Within DFT (PBEsol), CoSn2 (space group No. 140) (+1.2% uniaxial strain along [100]) is found to have a V/N of 18 Å³ per atom. Experimentally, unstrained CoSn2 (I4/mcm) has a volume of 18.42 Å³/atom (diffraction). Cs2SrGe2Se2S2 (space group C2/m) was studied in r2SCAN meta-GGA, where its directionally averaged hole effective mass (harmonic mean) equals 0.638 m_0. ordered BaS0.5Te0.5 (space group No. 166) was studied in PBEsol+D3(BJ), where its V/N equals 35 Å³ per atom. Cd6TeSe5 (space group No. 157) was studied in WC, where its electron band mass equals 0.04 m_0. MgCd2Te3 (space group Cmc21) (-1.5% uniaxial strain along [001]) was studied in r2SCAN meta-GGA, where its a-axis lattice constant equals 13.89 Å, its unit-cell parameter b equals 8.020 Å, its lattice parameter c equals 7.445 Å, its density equals 5.061 g/cm³, its mean nearest-neighbor separation equals 2.804 Å and its shortest Mg–neighbor distance in the first coordination shell equals 2.785 Å. Within DFT-LDA, TiRhPdAg (space group Pmmm) (remark: doubtful: it includes the strain energy of another functional's geometry) is found to have an E_f of -0.4 eV/atom. CaLaZnNbO6 (space group No. 1) was studied in r2SCAN meta-GGA (remark: without LO-TO splitting), where its maximum zone-center phonon frequency (no LO-TO splitting) equals 768 cm^-1. Ba2CaCdC4O12 (space group No. 6) was studied in r2SCAN meta-GGA, where its Cd-site bond length averaged over the 7 nearest neighbours equals 2.364 Å. Within r²SCAN+SOC, Ti4ZrN4 (space group No. 87) is found to have a DOS within ~0.2 eV of E_F of 0.468 states/eV per atom. YOsH6 (space group R-3m) was studied in HISS, where its total magnetic moment per atom equals 0.1 Bohr magnetons per atom. Within r2SCAN meta-GGA, Sc2InYN4 (space group No. 65) (remark: without LO-TO splitting) is found to have a maximum zone-center phonon frequency (no LO-TO splitting) of 637 cm^-1. SrCuBiSe3 (space group P21/m) was studied in PET-OMAD-S+D3(BJ) (machine-learned potential), where its E_f equals -0.9 eV/atom. Within vdW-DF, BaSrPdGa (space group R3m) (at 2 GPa) is found to have a V/N of 34 Å³ per atom. BaSr3Au4Sb4 (space group No. 12) was studied in r2SCAN meta-GGA, where its E_f equals -1.0 eV/atom. Na2Li2CaP2 (space group No. 166) (-0.8% uniaxial strain along [1-100]) was studied in DFT (PBEsol) (remark: without LO-TO splitting), where its maximum zone-center phonon frequency (no LO-TO splitting) equals 420 cm^-1. Within r2SCAN meta-GGA, Sr2Cd4AlInSi2 (space group No. 5) (remark: without LO-TO splitting) is found to have a maximum zone-center phonon frequency (no LO-TO splitting) of 310 cm^-1. Within r2SCAN meta-GGA, Al3P2Sb (space group No. 119) (+1% uniaxial strain along [001]) (remark: without LO-TO splitting) is found to have a maximum zone-center phonon frequency (no LO-TO splitting) of 423 cm^-1. InBiO4 (space group No. 65) was studied in vdW-DF3-opt1, where its wavenumber of the lowest-lying optical phonon at the Brillouin zone centre (negative if imaginary) equals 17.97 cm^-1. ZrWV2 (space group No. 225) was studied in MS0, where its DOS within ~0.2 eV of E_F equals 1.643 states/eV per atom and its average electron speed at the Fermi level equals 3.785 10⁵ m/s. Cd2Zr3O8 (space group No. 12) was studied in DFT (PBEsol) (remark: without LO-TO splitting), where its maximum zone-center phonon frequency (no LO-TO splitting) equals 648 cm^-1. Within SevenNet-0 (machine-learned potential), Pb2CGe (space group No. 42) (remark: without LO-TO splitting) is found to have a maximum zone-center phonon frequency (no LO-TO splitting) of 554 cm^-1. Cs2Ag2SiC3 (space group Pmm2) was studied in r²SCAN+D3(BJ), where its static k value equals 7. Within r²SCAN+SOC, In2Al2N3Sb (space group No. 6) (+3% biaxial strain in the (100) plane) is found to have a calculated electronic band gap of 0.0 eV. SnCl3Br (space group No. 31) (at 3 GPa) was studied in HSE06+D3, where its calculated E_g^dir equals 4.105 eV.